r2SCAN+D4 run on InAlP2 (R3m), +3% biaxial strain in the (11-20) plane finished: orientationally averaged electronic relative permittivity εr,∞ = 8.583, isotropically averaged refractive index n(λ → ∞) = 2.930; vs experimental value: InAlP2 (alloy, F-43m): refractive index = 2.9251 (film, at 1735.21 nm, spectroscopic ellipsometry at 1.735 µm)
HLE16 run on MgCd3S2Te2 (Amm2) finished: orientationally averaged electronic relative permittivity εr,∞ = 4.867, isotropically averaged refractive index n(λ → ∞) = 2.206
BLYP run on SrAs2O6 (P-31m) finished: orientationally averaged electronic relative permittivity εr,∞ = 3.582, isotropically averaged refractive index n(λ → ∞) = 1.893, double refraction (ne − no) = -0.227
PBEsol run on BaBTe3 (P1) (remark: doubtful) finished: orientationally averaged electronic relative permittivity εr,∞ = 8.606, isotropically averaged refractive index n(λ → ∞) = 2.933
LDA run on BaTiWO6 (P312) finished: orientationally averaged electronic relative permittivity εr,∞ = 4.545, isotropically averaged refractive index n(λ → ∞) = 2.132, double refraction (ne − no) = -0.362
r2SCAN+D3(BJ)-ATM run on Zn6TiO8 (Fm-3m), +1.5% uniaxial strain along [111], other dimensions held finished: orientationally averaged electronic relative permittivity εr,∞ = 4.726, isotropically averaged refractive index n(λ → ∞) = 2.174, double refraction (ne − no) = 0.011
PBEsol run on Rb2CdSnBr6 (R3) finished: orientationally averaged electronic relative permittivity εr,∞ = 4.632, isotropically averaged refractive index n(λ → ∞) = 2.152
PBEsol run on Mg2ZnCd2S5 (Imm2) finished: orientationally averaged electronic relative permittivity εr,∞ = 5.282, isotropically averaged refractive index n(λ → ∞) = 2.298
r2SCAN run on Mg5S3Te2 (Imm2) finished: orientationally averaged electronic relative permittivity εr,∞ = 4.411, isotropically averaged refractive index n(λ → ∞) = 2.100
PBEsol run on LiAuCl2 (I-42d), on the lattice of LiAgCl2 (remark: doubtful) finished: orientationally averaged electronic relative permittivity εr,∞ = 4.018, isotropically averaged refractive index n(λ → ∞) = 2.005
PBEsol run on CsNaPdH2 (I4mm) (remark: doubtful: two programs disagree under PBEsol) finished: orientationally averaged electronic relative permittivity εr,∞ = 8.273, isotropically averaged refractive index n(λ → ∞) = 2.876
r2SCAN run on Ag4ICl3 (Pm-3m) finished: orientationally averaged electronic relative permittivity εr,∞ = 4.960, isotropically averaged refractive index n(λ → ∞) = 2.227, double refraction (ne − no) = 0.000
PBEsol run on K2TlVSe4 (I-42m) (remark: doubtful) finished: orientationally averaged electronic relative permittivity εr,∞ = 6.839, isotropically averaged refractive index n(λ → ∞) = 2.615
PBEsol run on Au2SbAsS4 (P1), -2% biaxial strain in the (010) plane (remark: doubtful) finished: orientationally averaged electronic relative permittivity εr,∞ = 11.27, isotropically averaged refractive index n(λ → ∞) = 3.357
r2SCAN+D3(BJ)-ATM run on GeSe2 (I-42d), +1.5% biaxial strain in the (110) plane finished: orientationally averaged electronic relative permittivity εr,∞ = 6.462, isotropically averaged refractive index n(λ → ∞) = 2.542; vs experimental value: unstrained GeSe2 (phase not stated): refractive index = 2.83 (at 589 nm, middle principal value)
r2SCAN+D3(BJ)-ATM run on Ag2Li2ZrO4 (C2/m) finished: orientationally averaged electronic relative permittivity εr,∞ = 4.625, isotropically averaged refractive index n(λ → ∞) = 2.151
PBEsol run on SrZrPbO5 (P-1) (remark: doubtful) finished: orientationally averaged electronic relative permittivity εr,∞ = 5.276, isotropically averaged refractive index n(λ → ∞) = 2.297
PBEsol run on Ca4PbTe5 (I4/mmm), at 2 GPa (remark: doubtful) finished: orientationally averaged electronic relative permittivity εr,∞ = 10.46, isotropically averaged refractive index n(λ → ∞) = 3.235
PBEsol run on cubic strontium hafnate, at 10 GPa finished: orientationally averaged electronic relative permittivity εr,∞ = 4.481, isotropically averaged refractive index n(λ → ∞) = 2.117, double refraction (ne − no) = 0.000
PBEsol run on KBaSb (P4/nmm) (remark: doubtful) finished: orientationally averaged electronic relative permittivity εr,∞ = 6.858, isotropically averaged refractive index n(λ → ∞) = 2.619
r2SCAN run on ZnCdTe2 (Pmn21) finished: orientationally averaged electronic relative permittivity εr,∞ = 7.605, isotropically averaged refractive index n(λ → ∞) = 2.758
r2SCAN+D3(BJ)-ATM run on HfTiSi2S8 (I-4m2) (remark: doubtful) finished: orientationally averaged electronic relative permittivity εr,∞ = 9.599, isotropically averaged refractive index n(λ → ∞) = 3.098
LDA run on Zn2HfSiO6 (R3) finished: orientationally averaged electronic relative permittivity εr,∞ = 4.497, isotropically averaged refractive index n(λ → ∞) = 2.121, double refraction (ne − no) = -0.033
LDA run on zinc-blende ZnS (F-43m) finished: orientationally averaged electronic relative permittivity εr,∞ = 6.160, isotropically averaged refractive index n(λ → ∞) = 2.482, double refraction (ne − no) = 0.000; vs experimental value: electronic permittivity = 5 (zincblende), refractive index = 2.37 (zincblende, average index); ZnS (wurtzite, P63mc): size of the birefringence = 0.004 (single crystal, at 1400 nm)
GAM run on CsBe4P3 (P4/mmm), -1% uniaxial strain along [100] (remark: doubtful) finished: orientationally averaged electronic relative permittivity εr,∞ = 9.026, isotropically averaged refractive index n(λ → ∞) = 3.004
PBEsol run on HfSi2GeO8 (Cmm2) finished: orientationally averaged electronic relative permittivity εr,∞ = 4.231, isotropically averaged refractive index n(λ → ∞) = 2.057
PBEsol run on NaCuAl2O4 (R-3m), 1 + 1 superlattice finished: orientationally averaged electronic relative permittivity εr,∞ = 3.912, optical reflectivity at a wavelength of 589 nm = 13.19 %, refractive index n (λ = 589 nm) = 2.140, extinction coefficient k at 589 nm = 0.034, refractive index n (λ = 193 nm) = 1.931, extinction coefficient k at 193 nm = 0.435
PBEsol run on SrPdH4 (Immm) finished: orientationally averaged electronic relative permittivity εr,∞ = 5.864, isotropically averaged refractive index n(λ → ∞) = 2.421
r2SCAN run on CaTeF6 (C2/m) finished: orientationally averaged electronic relative permittivity εr,∞ = 2.137, isotropically averaged refractive index n(λ → ∞) = 1.462
PBEsol run on RbMgH2F (P4/mmm) finished: orientationally averaged electronic relative permittivity εr,∞ = 3.120, isotropically averaged refractive index n(λ → ∞) = 1.766, double refraction (ne − no) = -0.098
r2SCAN run on Ca5B3O9F (Cm), at 4 GPa finished: orientationally averaged electronic relative permittivity εr,∞ = 2.821, isotropically averaged refractive index n(λ → ∞) = 1.680
LDA run on rutile TiO2 (P42/mnm), +5.4% shear strain between [110] and [001] finished: orientationally averaged electronic relative permittivity εr,∞ = 8.133, isotropically averaged refractive index n(λ → ∞) = 2.852; vs experimental value: unstrained TiO2 (rutile, P42/mnm): electronic permittivity = 7.37 (weighted mean over directions), refractive index = 2.7 (in air)